OFR2 predicts that CaO has a V/N of 13.6 A^3/atom. Experiment gives CaO (Fm-3m) a volume of 13.95 Å³/atom (298 K, diffraction).
PBEsol gives La3Au3SbP2H3 (R3) a V/N of 18.1 A^3/atom.
rSCAN gives TiRuCoGa (No. 216) a V/N of 13.0 A^3/atom.
PET-OMat-S (machine-learned potential) gives YCoAl2 (Cmcm) (+0.5% uniaxial strain along [100]) a V/N of 17.7 A^3/atom.
r2SCAN predicts that IrPt7 (Fm-3m) has a V/N of 15.2 A^3/atom.
mBEEF gives BiAlO3 (No. 99) (at 10 GPa) a V/N of 10.5 A^3/atom.
PBEsol gives CaFeOS (No. 4) (+2.4% biaxial strain in the (100) plane) a V/N of 17.1 A^3/atom. As measured, unstrained CaFeOS (P63mc) has a volume of 17.29 Å³/atom (293 K, diffraction).
SCAN+rVV10 gives CaYTiPt2 (No. 119) a V/N of 22.4 A^3/atom.
rVV10 gives AcF2I (No. 164) (-2.4% uniaxial strain along [1-100]) a V/N of 24.2 A^3/atom.
PBEsol gives Sc2Se3 (No. 11) a V/N of 23.7 A^3/atom.
HSE06 gives ordered Al0.5In0.5O (No. 107) a V/N of 15.0 A^3/atom.
OFR2 predicts that ErMnCo4 (No. 216) has a V/N of 13.2 A^3/atom.
MACE-MPA-0 (machine-learned potential) predicts that RuAgZn2 (No. 123) has a V/N of 14.7 A^3/atom.
LAK predicts that Mg2LaCu (No. 216) has a V/N of 23.9 A^3/atom.
LDA gives Pb2ZnSeTe2 (I-4m2) a V/N of 35.4 A^3/atom.
PET-MAD-S 1.6 (machine-learned potential) gives Ca3NF3 (No. 221) a V/N of 15.7 A^3/atom.
WC gives CaHOF (No. 160) a V/N of 13.4 A^3/atom.
PBEsol gives Y3IrNi2 (No. 123) a V/N of 18.8 A^3/atom.
MACE-MPA-0 (machine-learned potential) predicts that CuPt-ordered In0.5Al0.5P (+1% uniaxial strain along [0001]) has a V/N of 23.7 A^3/atom.
HSE06 gives LaYBi2 (No. 12) a V/N of 33.9 A^3/atom.
rev-vdW-DF2 gives tetradymite (Bi2Te2S) (No. 166) a V/N of 32.7 A^3/atom. Experiment gives Bi2Te2S (R-3m) a volume of 32.29 Å³/atom (diffraction).
r2SCAN gives TiPt2Ni (I-4m2) a V/N of 14.0 A^3/atom.
OFR2 gives Hf2NbN (No. 65) a V/N of 16.1 A^3/atom.
MACE-MPA-0 (machine-learned potential) predicts that CaIrSn (No. 129) has a V/N of 23.7 A^3/atom.